Simulation summary

With PET-OMat-S (machine-learned potential), we obtain for Cu1 Pt7 (Fm-3m, no. 225) (+3% biaxial strain in the (001) plane) a strain energy per atom of 12.13 meV/atom and an average in-plane normal stress (+ tensile, − compressive) of 4.013 GPa.

Calculations on C5H5Br5 (P21/c, no. 14) with LDA yield a calculated E_gap of 3.36 eV.

With r²SCAN, we obtain for Au4 In3 Sb1 (Cmmm, no. 65) a near-Fermi-level density of states (DOS, window half-width ≈ 0.2 eV) of 0.378 states/eV per atom.

Calculations on Sr3V2O8 (R-3m) with HSE06 yield a calculated smallest direct gap of 5.555 eV. In experiments on it, the optical gap is 3.85 eV (rhombohedral, fundamental absorption boundary, optical absorption).

With BLYP, we obtain for C3 Mg2 (C2/m, no. 12) a calculated smallest direct gap of 2.108 eV.

Calculations on Cs2 Hf1 Na2 Te4 (C222, no. 21) with AM05 yield a hole effective mass mh* harmonically averaged over directions of 0.994 m_e.

Calculations on Z phase (NbCrN) (+1.6% biaxial strain in the (100) plane) with SOGGA yield a calculated E_gap of 0.00 eV.

With r²SCAN, we obtain for Ge4 Ti3 Zr2 (P21/c, no. 14) (at 8 GPa) a near-Fermi-level density of states (DOS, window half-width ≈ 0.4 eV) of 0.553 states/eV per atom.

Calculations on Cu1 Ga8 Ni1 Rh6 (I4/mmm, no. 139) with PBEsol+DMFT yield a calculated E_gap of 0.00 eV.

With TM, we obtain for Ba3 Se6 Ta1 (C2/m, no. 12) (remark: doubtful: it includes the strain energy of another functional's geometry) a formation enthalpy of -1.40 eV atom⁻¹.

Calculations on Pt1 Se8 Sn2 Ti1 (P2/m, no. 10) (on the lattice of ZrSn2PtSe8) with HSE06+D3 yield an avg. NN distance rNN of 2.566 angstrom and a ⟨dNN⟩ (Ti site, 6-fold coordination) of 2.602 angstrom.

With vdW-DF-cx, we obtain for Cu1 Ge1 O5 Sn1 (C2/c, no. 15) a maximum site-projected spin moment of 0.578 μB.

Calculations on Ni1 S6 Ti3 (R-3, no. 148) (-1.5% uniaxial strain along [1-100]) with GFN1-xTB (tight binding) (remark: doubtful: it relaxed to a cell whose proportions differ from the given one's by over 8%) yield a cell volume per atom of 17.0 Å3/atom. Experiment gives unstrained Ni1 S6 Ti3 (R-3) a volume of 16.95 Å³/atom (diffraction).

Calculations on Au2 Mg3 Pt1 (P4/mmm, no. 123) with LDA yield an elastic tensor component C33 of 142.4 GPa, an elastic tensor component C44 of 79.64 GPa and a Hill-averaged Poisson ratio of 0.331.

With RPA@r2SCAN, we obtain for hexagonal CaH2 (started as Cmcm) a formation enthalpy of -0.56 eV atom⁻¹. When CaH2 (orthorhombic, Pnma) is measured, the formation enthalpy is -186 kJ/mol.

With MS-B86bl, we obtain for Co3 Ni4 (I4/mmm, no. 139) a near-Fermi-level density of states (DOS, window half-width ≈ 0.2 eV) of 0.851 states/eV per atom, a spin polarization near EF of -67.54 % and a maximum site-projected spin moment of 1.832 μB.